We ran PET-MAD-S 1.6 (machine-learned potential) on SiSn in P3m1 and found that its formation energy per atom is 0.1 eV per atom. When a freestanding sheet of GaSe is calculated with PBE+D3 (remark: without LO-TO splitting), the ω_max(Γ) is 305 cm-1. We ran DFT-PBEsol on zinc blende CdTe in F-43m (remark: without LO-TO splitting) and found that its ω_max(Γ) is 143 cm-1. When it is measured, the highest zone-centre phonon is 141 cm⁻¹ (Raman scattering). When IrCo in R-3m (under biaxial strain of -0.5% in the (0001) plane) is calculated with DFT-PBEsol, the total magnetic moment per atom is 0.0 Bohr magnetons per atom.